Formula & Symmetry & Theory & Remark & Formation energy per atom [eV atom⁻¹] & observed \\
\hline
Cd-Ru-Pd-In compound CdRuPdIn & No. 216 & DFT (PBEsol) & - & -0.1 & - \\
sodium lithium beryllium arsenide NaLiBe₂As₂ & No. 164 & DFT (PBEsol) & - & -0.4 & - \\
SnSeTe & P63mc & MS-B86bl & doubtful: it includes the strain energy of another functional's geometry & -0.2 & - \\
rhombohedral nickel carbide & - & DFT (PBEsol) & - & 0.0 & Ni3C (hexagonal, R-3c): formation enthalpy 36 kJ/mol, or 0.0933 eV/atom (298 K) \\
molybdenum lead oxide MoPbO₂ & No. 12 & HSE06 hybrid DFT & doubtful: it includes the strain energy of another functional's geometry & -1.2 & - \\
Hf-Rh-Ga compound Hf₂RhGa & No. 123 & PET-OMAD-S (machine-learned potential) & - & -0.6 & - \\
Ag2InGaGeO6 & C2 & r2SCAN meta-GGA & - & -1.4 & - \\
Mo3Co & Cmmm & MACE-MPA-0 (machine-learned potential) & - & 0.1 & - \\
Zr3CuAl3Ge2 & P-62m & r2SCAN+SOC & doubtful: it includes the strain energy of another functional's geometry & -0.7 & - \\
indium tantalum sulfide In₃TaS₄ & No. 217 & DFT-LDA & - & -0.6 & - \\
Sr-Ca-Au-Zn compound SrCaAu₂Zn & No. 44 & AM05 & - & -0.6 & - \\
BaZnGe & P63/mmc & OFR2 & doubtful: it includes the strain energy of another functional's geometry & -0.6 & - \\
Ga₅BN₆ & No. 156 & DFT (PBEsol) & doubtful: two programs disagree under PBEsol & -0.5 & - \\
cesium lithium cerium chloride CsLi₂CeCl₆ & No. 148 & DFT (PBEsol) & - & -2.1 & - \\
Sc-Rh-Zn compound Sc₃RhZn₂ & No. 123 & vdW-DF3-opt1 & - & -0.6 & - \\
AgPbAsO4 & P-1 & rev-vdW-DF2 & doubtful: it includes the strain energy of another functional's geometry & -1.2 & - \\
HfSnS2Se2 & Imm2 & r2SCAN meta-GGA & - & -1.0 & - \\
AgCu₂PSe₄ & No. 121 & r2SCAN meta-GGA & - & -0.2 & - \\
Mg-Pt-In compound MgPt₃In₂ & No. 164 & HSE06 hybrid DFT & doubtful: it includes the strain energy of another functional's geometry & -0.7 & - \\
Heusler TiPd₂Sn & - & HSE06 hybrid DFT & doubtful: it includes the strain energy of another functional's geometry & -0.8 & - \\
TeBiI & No. 156 & vdW-DF3-opt1 & - & -0.5 & formation enthalpy -82.58 kJ/mol (298 K, EMF data of Aliev and Babanly 2008) \\
Mg2TiGa & P4/mmm & DFT (PBEsol) & - & -0.1 & - \\
Sr2AuO2Cl & R-3m & r2SCAN meta-GGA & - & -2.3 & - \\
TiVIr2O8 & Immm & r2SCAN meta-GGA & - & -1.9 & - \\
TaNbCN & No. 31 & HSE06 hybrid DFT & doubtful: it includes the strain energy of another functional's geometry & -0.9 & - \\
Ti-Co-Ni-Al compound TiCoNiAl & No. 216 & PET-OMat-S (machine-learned potential) & - & -0.6 & - \\
KTlS2 & P-6m2 & PET-OMat-S (machine-learned potential) & - & -0.6 & - \\
NaRbKSb & F-43m & DFT (PBEsol) & - & -0.3 & - \\
Pd5InP & P4/mmm & AM05 & - & -0.6 & - \\
In5N2AsSb2 & R3m & DFT (PBEsol) & - & 0.2 & - \\
KAg₂PSe₄ & No. 121 & optPBE-vdW & - & -0.4 & - \\
hafnium copper sulfide HfCu₃S₄ & No. 215 & r2SCAN meta-GGA & - & -0.7 & - \\